First-principles data

Within r2SCAN, SrCaW2O8 (P2) is found to have a volume of 13.4 Å³/atom.
Within optB88-vdW, Ni at the Co position (Ni_{Co}) in rhombohedral CoPd5 (#155) (1/4 substitution) is found to have a density of states within about 0.4 eV of the Fermi level of 1.494 states/eV per atom, a spin polarisation near the Fermi level of -46.27 %, a net spin moment of the cell of 13.66 μB and a largest spin moment on one atom of 2.119 μB.
Within r2SCAN, a neutral Rh-on-Ni antisite in TaRhNi4 (F-43m) (24-atom cell) is found to have a density of states within about 0.4 eV of the Fermi level of 1.011 states/eV per atom.
Within MACE-MPA-0 (machine-learned potential), the (110) surface of monoclinic BaO6Br2 (#15) (film 12.3 angstroms in thickness) is found to have a surface energy of 0.30 J/m2.
Within HISS, orthorhombic Ba3Al2GeSi (#44) is found to have a density of states within about 0.2 eV of the Fermi level of 0.294 states/eV per atom.
Within PET-MAD-S 1.6 (machine-learned potential), neutral antisite La on the Ba sublattice (La_{Ba}) in tetragonal BaLaBi (#139) (30-atom simulation cell, with respect to the elemental phases) is found to have a formation energy of 0.54 eV.
In experiments on undoped Cu2O (cuprite, cubic Pn-3m), the optical gap is 2.0 eV (single crystal, 300 K, Cu K-edge RIXS). Ru substituting for Cu in Cu2O (Pn-3m) (1 in 16) was studied in HSE06, where its theoretical widest gap near the Fermi level equals 0.916 eV, its theoretical gap between filled and empty levels equals 0.916 eV, its net spin moment of the cell equals 3 μB and its largest spin moment on one atom equals 2.058 μB.
Within sX-LDA, Be6SeS5 (P31m) is found to have a hole mass (harmonic mean over directions) of 0.645 m_e.
Within r2SCAN, a neutral Fe-site vacancy (V_{Fe}) (site 1 of 4) in tetragonal Fe13Co3 (#123) (32-atom host supercell) is found to have a mean outward shift of the defect site's first shell of neighbours of -0.101 Å and a largest shift of a host atom of 0.101 Å.
Within HSE06, CsVN2 (Fd-3m) is found to have a formation energy of -0.84 eV/atom.
rhombohedral Nb2IrCo3 (#166) was studied in r2SCAN, where its lattice constant a equals 4.758 Å, its lattice constant c equals 12.21 Å, its density equals 11.54 g/cm³, its mean distance to the nearest neighbour equals 2.527 Å and its mean distance from Ir to its 6 nearest neighbours equals 2.455 Å.
Within SCAN, a neutral native Al interstitial (Al_{i}) in triclinic GaAlS3 (#1) (30-atom simulation cell, with respect to the elemental phases) (remark: doubtful: it includes the strain energy of another functional's geometry) is found to have a formation energy of 1.00 eV.
Within r2SCAN, a neutral native O interstitial (O_{i}) in tetragonal LiVO2 (#141) (32-atom host supercell) (remark: doubtful: two programs disagree under PBEsol) is found to have a density of states within about 0.4 eV of the Fermi level of 0.249 states/eV per atom.
Within LDA, Pt substituting for W in WO3 (Pm-3m) (25% Pt) is found to have a net spin moment of the cell of 1.996 μB and a largest spin moment on one atom of 0.477 μB.
monoclinic Sn5SSe4 (#12) was studied in MS-PBEl (remark: doubtful: it includes the strain energy of another functional's geometry), where its formation energy equals -0.33 eV/atom.
Hf5N2 (P-1) was studied in HSE06, where its density of states within about 0.4 eV of the Fermi level equals 0.405 states/eV per atom.
Within rMS-RPBEl, Co at the Au position (Co_{Au}) in β-Ti3Au (#223) (with 25% cobalt) is found to have a density of states within about 0.4 eV of the Fermi level of 1.156 states/eV per atom.
The (001) surface of tetragonal Ta2Cr (#139) (film 14.5 angstroms in thickness) was studied in HSE06, where its work function equals 4.21 eV.
Ti substituting for Al in WAl12 (Im-3) (2.08% Ti) was studied in r2SCAN+SOC, where its density of states within about 0.4 eV of the Fermi level equals 0.341 states/eV per atom.
The (100) surface of orthorhombic RbKPtTe2 (#44) (film 4.0 angstroms in thickness) was studied in HSE06 (remark: doubtful: it includes the strain energy of another functional's geometry), where its surface energy equals 0.51 J/m2.
Within HISS, the (11-20) surface of trigonal YScCu2O4 (#164) (film 6.7 angstroms in thickness) is found to have a theoretical band gap of 3.98 eV.
Within TM, cubic TiMnFeCo (#216) (remark: doubtful) is found to have a density of states within about 0.2 eV of the Fermi level of 0.590 states/eV per atom, a mean Fermi velocity of 1.916 10⁵ m/s, a spin polarisation near the Fermi level of 59.12 % and a largest spin moment on one atom of 2.757 μB.
Within r2SCAN+SOC, the (010) surface of orthorhombic HfPt3Pd4 (#71) (film 8.0 angstroms in thickness) is found to have a theoretical band gap of 0.00 eV.
Within r2SCAN, the (010) surface of orthorhombic YPtAg (#63) (film 9.5 angstroms in thickness) is found to have a work function of 2.62 eV.
Pb at the Si position (Pb_{Si}) (next to 4 Si and 4 Zr) in monoclinic ZrSi2 (#15) (1/20 substitution) was studied in r2SCAN+rVV10+SOC (remark: doubtful: it includes the strain energy of another functional's geometry), where its substitution energy equals 1.40 eV.
Within HSE06, the (111) surface of K2IrBr6 (Fm-3m) (11.7 Å film) (remark: doubtful: it includes the strain energy of another functional's geometry) is found to have a surface energy of 0.06 J/m2.
monoclinic Mo15Si2Sb10 (#8) (intermediate pair) was studied in r2SCAN+SOC, where its density of states within about 0.4 eV of the Fermi level equals 0.519 states/eV per atom.
monoclinic In4Ag7AuBi2Sb2 (#8) was studied in PBEsol, where its formation energy equals 0.01 eV/atom.
In at the Rh position (In_{Rh}) in hexagonal Sr3RhN3 (#176) (1/4 substitution) was studied in HSE06, where its substitution energy equals 0.81 eV.
Within PBEsol, trigonal AlGaSi2O6 (#157) (remark: doubtful) is found to have an electron effective mass of 0.41 m_e.
Within LDA, the (010) surface of monoclinic La5YAs6 (#12) (film 6.4 angstroms in thickness) (remark: doubtful: it includes the strain energy of another functional's geometry) is found to have a surface energy of 1.39 J/m2.
Within LDA, the (110) surface of monoclinic La2NSeF (#12) (film 15.1 angstroms in thickness) is found to have an ionization potential of 4.54 eV.